DFT results

wurtzite InP [P63mc]
functional: DFT-PBEsol
B_0: 67 GPa
measured: InP (zincblende, F-43m): bulk modulus = 71.1 GPa (300 K, derived from measured elastic constants, ultrasonic wave velocity)

K2SnCl2I4 [C2/m]
functional: PBEsol+SOC
calculated VBM–CBM gap: 0.70 eV

RhAlCu6 [P4/mmm]
functional: DFT-PBEsol
average volume per atom: 12.0 Å^3/atom

CaCoCu2O4 [P4/mmm]
functional: DFT-PBEsol
remark: without LO-TO splitting
highest Γ-point phonon frequency: 617 cm⁻¹

CsKPH [P3m1]
functional: BEEF-vdW
stiffness matrix element C11: 20.59 GPa
stiffness matrix element C12: 10.48 GPa
stiffness matrix element C13: 3.49 GPa
stiffness matrix element C33: 8.67 GPa
stiffness matrix element C44: 2.14 GPa

As4Te3 [R-3m], at 1.5 GPa
functional: HSE06+D3(BJ)
average volume per atom: 23.4 Å^3/atom

AlB2N3 [Imm2]
functional: DFT (LDA)
formation energy: -1.41 eV/atom

Ni6Zn2N [P4/mmm]
functional: SG4
average volume per atom: 10.6 Å^3/atom

Sc2ZnAl [P4/mmm]
functional: PET-OMAD-S (machine-learned potential)
lowest optical-branch frequency at the BZ center (negative for an imaginary mode): 159.9 cm⁻¹

Ta3GaC [Cmcm]
functional: PET-OMAD-S (machine-learned potential)
remark: without LO-TO splitting
highest Γ-point phonon frequency: 700 cm⁻¹

RbTlPdF3Br [Pm], +2% isotropic strain within the (001) plane
functional: evGW0@r2SCAN
calculated minimum direct band gap: 4.734 eV

RbKLaYO4 [P2/m]
functional: SevenNet-0 (machine-learned potential)
shear modulus (VRH average): 35.70 GPa
Hill Young's modulus E_H: 91.89 GPa
highest Γ-point phonon frequency of the simulation cell: 461.1 cm⁻¹
K2LaYO4–Rb2LaYO4 mixing energy (P2/m endmembers as reference): -0.381 meV per atom
ν_H: 0.287
longitudinal acoustic velocity (polycrystalline average): 5.025 km/s

indium(III) antimonide (InSb) [I4/m], at the lattice parameters of InBi
functional: DFT (LDA)
calculated VBM–CBM gap: 0.00 eV
measured: unstrained InSb (zincblende, F-43m): band gap = 0.17 eV (300 K)

RbNa2CuSe2 [I4mm]
functional: B3LYP
E_onset (α = 10 μm⁻¹): 4.434 eV
power reflection coefficient at 589 nm: 11.06 %
index of refraction at 589 nm: 1.997
extinction coefficient at 589 nm: 0.000
index of refraction at 193 nm: 1.903
extinction coefficient at 193 nm: 1.447

CdZnSSe [P-6m2]
functional: DFT-HSE06
remark: without LO-TO splitting
highest Γ-point phonon frequency: 266 cm⁻¹

ordered Ta0.5Nb0.5Pd [P4mm]
functional: DFT-r2SCAN
average volume per atom: 16.5 Å^3/atom

CoInSi [P21/m]
functional: DFT-r2SCAN
remark: without LO-TO splitting
highest Γ-point phonon frequency: 402 cm⁻¹

PbCd3Se2Te2 [Amm2]
functional: DFT-HSE06
calculated VBM–CBM gap: 1.57 eV

TaRhNi2 [P4/mmm]
functional: SevenNet-l3i5 (machine-learned potential)
remark: without LO-TO splitting
highest Γ-point phonon frequency: 236 cm⁻¹

ZrAu2CuZn2 [C2/m]
functional: MS1
density of states within about 0.4 eV of the Fermi energy: 0.493 states/eV per atom

MgCd2ZnSe4 [R3m]
functional: r2SCAN+D3(BJ)
remark: without LO-TO splitting
highest Γ-point phonon frequency: 312 cm⁻¹

monoclinic Cu2SiS3, sheared by +5.4% between the [010] and [100] axes
functional: OFR2
calculated minimum direct band gap: 1.266 eV
measured: unstrained Cu2SiS3 (Cc): band gap = 2.56 eV (powder)

Cs2RbNa3As2 [R-3m]
functional: SevenNet-l3i5 (machine-learned potential)
formation energy: -0.30 eV/atom

MgSbSe2I [C2/m], -1.6% [100] uniaxial strain
functional: DFT-r2SCAN
lowest optical-branch frequency at the BZ center (negative for an imaginary mode): 36.66 cm⁻¹
ε_∞ (isotropic average): 7.871
long-wavelength refractive index n_∞ averaged over polarisation directions: 2.806

BaMgTe2 [Cmcm]
functional: DFT-PBEsol
formation energy: -1.27 eV/atom

ordered Mo0.5W0.5O2 [P4/mmm]
functional: SevenNet-l3i5 (machine-learned potential)
remark: doubtful: the cell and its end members may not have kept one structure
MoO2–WO2 mixing energy (Fm-3m endmembers as reference): -35.54 meV per atom

CsKAg2ZrS4 [P2]
functional: DFT-PBEsol
formation energy: -1.06 eV/atom

CdMgSeTe [I212121]
functional: DFT-r2SCAN
formation energy: -0.95 eV/atom

Hf3Zr2SSe9 [P3m1]
functional: DFT-HSE06
calculated minimum direct band gap: 1.822 eV

Ti3Pd5 [P4/mmm], -0.8% biaxial strain in the (110) plane
functional: PET-MAD-S 1.6 (machine-learned potential)
strain energy: 1.965 meV per atom
mean in-plane stress σ_∥ (positive = tensile): -2.588 GPa

InGa3P3Sb [R3m], +1% isotropic strain within the (0001) plane
functional: SevenNet-0 (machine-learned potential)
remark: without LO-TO splitting
highest Γ-point phonon frequency: 343 cm⁻¹

La2Cu [R-3m]
functional: PET-OMat-S (machine-learned potential)
remark: without LO-TO splitting
highest Γ-point phonon frequency: 137 cm⁻¹